Computed values

LDA predicts that a sheet of Ti2SSe3 has a density of states within about 0.2 eV of the Fermi energy of 0.279 states/eV per atom. r²SCAN-L gives CuAl2-type iron digermanide (ε_[001] = +0.75%, uniaxial) a density of states within about 0.2 eV of the Fermi energy of 0.431 states/eV per atom, a spin polarisation of the electronic states near the Fermi level of 0.00 % and a maximum local spin moment of 1.525 μB. When unstrained FeGe2 (I4/mcm) is measured, the ordered moment is 1 μB (for Fe, 4.2 K, approximate). PBEsol predicts that Ge2Si in I4/mmm (started as MoSi2 type) has a density of states within about 0.2 eV of the Fermi energy of 0.427 states/eV per atom, an average vF of 12.04 10⁵ m/s and a ΔE relative to I4/mmm of 6.85 meV per atom. PBEsol gives tetragonal Cu2RhIrMo4 in P4/mmm (-4.5% (001) biaxial strain, out-of-plane dimension fixed) a density of states within about 0.2 eV of the Fermi energy of 0.946 states/eV per atom, a total energy per atom referenced to zero strain of 120.0 meV per atom and a ⟨σ∥⟩ (tension positive) of -34.67 GPa. PBEsol predicts that tetragonal In5RhHf in P4/mmm has a density of states within about 0.2 eV of the Fermi energy of 0.416 states/eV per atom. BEEF-vdW gives Zr5Zn2Al in I4/mmm a density of states within about 0.2 eV of the Fermi energy of 0.920 states/eV per atom. r2SCAN gives HoIn2O4Cl in P4/mmm (remark: doubtful: the cell isn't fully relaxed) a density of states within about 0.2 eV of the Fermi energy of 0.046 states/eV per atom, a spin polarisation of the electronic states near the Fermi level of -66.82 % and a maximum local spin moment of 3.936 μB. LDA gives ReB3 in R-3m (-3% biaxial strain in the (0001) plane) a density of states within about 0.2 eV of the Fermi energy of 0.270 states/eV per atom. GAM predicts that KTcCl6 in R-3m (+2.25% shear strain between [1-100] and [11-20]) has a density of states within about 0.2 eV of the Fermi energy of 1.409 states/eV per atom. r²SCAN+SOC predicts that monoclinic Ga3Ru7 in C2/m has a density of states within about 0.2 eV of the Fermi energy of 0.758 states/eV per atom. MS-B86bl predicts that Au3SbO6 in Cmmm has a density of states within about 0.2 eV of the Fermi energy of 0.342 states/eV per atom. TPSS gives rhombohedral PbSnAs2 in R3m (+1.2% shear deformation between [11-20] and [1-100]) a density of states within about 0.2 eV of the Fermi energy of 0.461 states/eV per atom and an average vF of 7.611 10⁵ m/s. HSE06 predicts that Co2B in I4/mcm (-1.2% biaxial strain in the (001) plane) has a density of states within about 0.2 eV of the Fermi energy of 0.188 states/eV per atom, a spin polarisation of the electronic states near the Fermi level of -21.44 % and a maximum local spin moment of 1.626 μB. Measurements on unstrained Co2B (tetragonal CuAl2-type, I4/mcm) find an ordered moment of 0.8 μB (for Co). r2SCAN gives orthorhombic Cu2LuSi in Cmcm (+2% (100) biaxial strain, out-of-plane dimension fixed) a density of states within about 0.2 eV of the Fermi energy of 0.364 states/eV per atom, a total energy per atom referenced to zero strain of 8.026 meV per atom and a ⟨σ∥⟩ (tension positive) of 4.644 GPa. WC predicts that orthorhombic PdTeSe in Pmn21 has a density of states within about 0.2 eV of the Fermi energy of 0.489 states/eV per atom. rev-vdW-DF2 gives hexagonal niobium disulfide (NbS2) in P-6m2 a density of states within about 0.2 eV of the Fermi energy of 0.892 states/eV per atom and an average vF of 2.363 10⁵ m/s. PBEsol+SOC gives hexagonal Hg2U in P6/mmm ((0001) in-plane biaxial strain of +1.2%) a density of states within about 0.2 eV of the Fermi energy of 1.605 states/eV per atom, a maximum local spin moment of 2.705 μB and a maximum absolute site-resolved orbital moment m_orb of 1.945 μB. PBEsol gives trigonal Mo2TiSi2C5 in P3m1 a density of states within about 0.2 eV of the Fermi energy of 0.433 states/eV per atom. PBEsol predicts that hexagonal Pd2ZrAg in P63/mmc has a density of states within about 0.2 eV of the Fermi energy of 0.490 states/eV per atom, a Hill-averaged shear modulus GH of 38.18 GPa, a Hill Young's modulus EH of 105.9 GPa, a second-order elastic constant C11 of 219.7 GPa, a second-order elastic constant C12 of 142.1 GPa and a second-order elastic constant C13 of 111.6 GPa. HSE06 gives hexagonal Pt6CaB2 in P6/mmm a density of states within about 0.2 eV of the Fermi energy of 0.239 states/eV per atom. PBEsol predicts that Zr3MoC4 in I4/mmm has a density of states within about 0.2 eV of the Fermi energy of 0.359 states/eV per atom, a Hill-averaged shear modulus GH of 183.9 GPa, a Hill Young's modulus EH of 447.4 GPa, a second-order elastic constant C11 of 563.6 GPa, a second-order elastic constant C12 of 114.5 GPa and a second-order elastic constant C13 of 113.7 GPa. GAM predicts that Cr8Ru in I4/mmm has a density of states within about 0.2 eV of the Fermi energy of 1.011 states/eV per atom. r²SCAN-L predicts that tetragonal Al5Ni4Ta in P4/mmm has a density of states within about 0.2 eV of the Fermi energy of 0.399 states/eV per atom. r2SCAN gives orthorhombic NiCo3Ti2Si4 in C222 a density of states within about 0.2 eV of the Fermi energy of 0.597 states/eV per atom, a Hill-averaged shear modulus GH of 95.06 GPa, a Hill Young's modulus EH of 244.7 GPa, a polycrystalline Poisson's ratio ν (Hill average) of 0.287, a polycrystalline longitudinal elastic wave velocity vl of 7.377 km s⁻¹ and a transverse acoustic velocity vT in polycrystalline form of 4.030 km s⁻¹.